Q: What does DFT (r2SCAN) give for hexagonal BaIn₂ in P6/mmm?
A: The cell volume per atom is 36 A^3/atom.

Task: estimate the hybrid DFT (HSE06) result for tetragonal WCu₄Al₃ in P4/mmm (remark: doubtful: it relaxed to a cell whose proportions differ from the given one's by over 8%).
Answer: density of states within about 0.2 eV of the Fermi energy 0.127 states/eV per atom

Task: estimate the hybrid DFT (HSE06) result for WTiC2 in P31m (remark: without LO-TO splitting).
Answer: highest-frequency Γ mode without LO–TO splitting 832 cm-1

Task: estimate the DFT (PBEsol) result for elpasolite Cs₂AgBiBr₆ (at 1 GPa).
Answer: C44 7.72 GPa, Poisson's ratio (Hill) 0.346, polycrystalline longitudinal elastic wave velocity vl 3.004 km s⁻¹, speed of sound (shear waves, polycrystal) 1.459 km s⁻¹ and Debye temperature from elastic wave velocities 150.9 K
Experiment gives Cs2AgBiBr6 (Fm-3m) at ambient pressure a C44 of 10.1 GPa (single crystal, 293 K, Brillouin light scattering).

Task: estimate the DFT (r2SCAN) result for rhombohedral SnGe₄SSe₄ in R3m (-3% uniaxial strain along [0001]).
Answer: cell volume per atom 24 A^3/atom

Q: What does DFT (PBEsol) give for trigonal PdAuAgSn₂ in P3m1 (on the lattice of PdAuCuSn2)?
A: The density of states within about 0.2 eV of the Fermi energy is 0.291 states/eV per atom, the direction-averaged Drude plasma frequency is 5.927 eV, the ab-plane unscreened plasma frequency is 6.525 eV, the ħω_p,c is 4.498 eV, the direction-averaged resistivity scaling figure of merit (ρ0λ) is 13.71 10⁻¹⁶ Ω m² and the ab-plane ρ × λ is 11.69 10⁻¹⁶ Ω m².

Task: estimate the DFT (r2SCAN) result for triclinic Mg₄SbAs₇ in P1.
Answer: mean electronic dielectric constant ε∞ 8.207 and long-wavelength refractive index n∞ averaged over polarisation directions 2.865

Task: estimate the vdW-DF3-opt1 result for rhombohedral GaAl₃N₄ in R3m.
Answer: cell volume per atom 11 A^3/atom